Calculated properties

LDA run on AlTi₂ [I4/mmm] finished: energy of formation = -0.27 eV/atom
MS-PBEl run on CsRbAg2Te2 [P-3m1] finished: energy of formation = -0.69 eV/atom
Stillinger-Weber (force field) run on Zn2Cd2SSe2Te [Cm] finished: transverse speed of sound in a polycrystal = 2.328 km/s, elastic Debye temperature = 262.4 K
GGA-PBEsol run on ordered Mg₀.₇₅Zn₀.₂₅Se₀.₇₅Te₀.₂₅ [Cm] finished: mean electronic relative permittivity = 5.665, long-wavelength refractive index (mean over directions) = 2.380
HSE12s run on monoclinic BaBiO3 [C2/m], +1% biaxial strain in the (001) plane finished: volume = 16.4 Å³/atom; vs measured: unstrained BaBiO3 (C2/m): volume = 16.51 Å³/atom (diffraction)
r²SCAN+D3(BJ) run on HfSe₆Sn₂ [R3̄], +2.4% uniaxial strain parallel to [112̄0] (remark: without LO-TO splitting) finished: top optical phonon = 235 cm-1
r²SCAN+rVV10 run on molybdenum(IV) telluride (MoTe₂) [P6₃mc] (remark: without LO-TO splitting) finished: top optical phonon = 294 cm-1; vs measured: MoTe2 (P63/mmc): highest zone-centre phonon = 290 cm⁻¹ (micro-Raman)
r²SCAN run on Sb₂Zr₃ [R3̄m] finished: volume = 25.1 Å³/atom
r²SCAN run on TaRu2Pt [C2/m] finished: lattice constant a = 5.538 Å, lattice constant b = 5.540 Å, lattice constant c = 3.845 Å, density = 16.28 g/cm³, mean distance to the nearest neighbour = 2.744 Å, mean distance from Ta to its 12 nearest neighbours = 2.753 Å
r²SCAN run on CaO₂Zn [P3₁21] finished: mean electron mass = 0.40 m_e
RS-DDH run on Zn3Al2O6 [R3m], on the lattice of Zn3Ga2O6 finished: computed smallest direct gap = 4.305 eV
HSE run on As₂CaIrRu [I4̄m2] finished: lowest optical phonon at the zone centre (negative if imaginary) = 116.0 cm⁻¹
HSE run on WMo2 [Cmmm] finished: density of states within about 0.2 eV of the Fermi level = 0.400 states/eV per atom
r²SCAN run on CdK₂S₃TeTh [Pm] finished: mean distance from Te to its 3 nearest neighbours = 3.012 Å, mean distance from S to its 3 nearest neighbours = 2.828 Å
GGA-PBEsol run on AuK₅O₂Te [P4/mmm] finished: hole mass (harmonic mean over directions) = 1.830 m_e, shear modulus (Hill average) = 11.82 GPa, Young's modulus (Hill average) = 30.59 GPa, elastic constant C11 = 45.24 GPa, elastic constant C12 = 8.59 GPa
optPBE-vdW run on Mg₂NiZn [Fm3̄m] (remark: without LO-TO splitting) finished: top optical phonon = 270 cm-1
GGA-PBEsol run on Y2ScGaN4 [R3m] finished: volume = 12.3 Å³/atom
r²SCAN run on Pd₅SbSc [P4/mmm], at the lattice parameters of ScPd₅As finished: computed band gap = 0.00 eV
r²SCAN run on Rb2AgIrCl6 [P-3m1] finished: volume = 28.6 Å³/atom
GGA-PBEsol run on ordered Mg₀.₈Zn₀.₂S₀.₈Se₀.₂ [R3m] finished: computed band gap = 2.14 eV
PET-OMat-S+D3(BJ) (machine-learned potential) run on Cd₄PbS₃Se₂ [Imm2] (remark: without LO-TO splitting) finished: top optical phonon = 276 cm-1
r²SCAN+rVV10 run on ordered HfS₀.₅Se₁.₅ [P3̄m1] finished: mean electron mass = 0.47 m_e
GGA-PBEsol run on CaMgP₂Sr [Cmc2₁] finished: hole mass (harmonic mean over directions) = 0.433 m_e, shear modulus (Hill average) = 32.00 GPa, Young's modulus (Hill average) = 78.57 GPa, Poisson's ratio (Hill average) = 0.228, longitudinal speed of sound in a polycrystal = 5.557 km/s, transverse speed of sound in a polycrystal = 3.300 km/s
HSE06+BSE run on ordered AlTa₀.₅Nb₀.₅O₄ [Immm] finished: binding energy of the lowest direct exciton = 0.600 eV
vdW-DF3-opt1 run on molybdenum mononitride (MoN) [P6₃/mmc] finished: lowest optical phonon at the zone centre (negative if imaginary) = 114.4 cm⁻¹
PET-OMAD-S (machine-learned potential) run on Au₃Cu [I4/mmm], +2.4% equibiaxial strain in (100) finished: volume = 15.8 Å³/atom; vs measured: unstrained Au3Cu (Pm-3m): volume = 15.76 Å³/atom (diffraction)
r²SCAN run on Pt2Pd3Cu [P4/mmm] finished: density of states within about 0.4 eV of the Fermi level = 1.283 states/eV per atom
optB88-vdW run on Ba2ZnH6 [P-3m1], +2.4% biaxial strain in the (0001) plane finished: computed smallest direct gap = 1.659 eV
r²SCAN+rVV10 run on CaFeOS [Cmc2₁] (remark: doubtful) finished: hole mass (harmonic mean over directions) = 3.747 m_e
r²SCAN+D3(BJ)-ATM run on ordered Cd₀.₅Hg₀.₅S₀.₅Te₀.₅ [R3m] finished: computed band gap = 0.00 eV
PET-OMat-S+D3(BJ) (machine-learned potential) run on tellurium(VI) oxide (TeO₃) [Pnnm] finished: volume = 12.0 Å³/atom; vs measured: TeO3 (R-3c): volume = 11.27 Å³/atom (diffraction)
r²SCAN+D3(BJ)-ATM+SOC run on Fr2Se2S [Cmc21] (remark: doubtful) finished: hole mass (harmonic mean over directions) = 3.668 m_e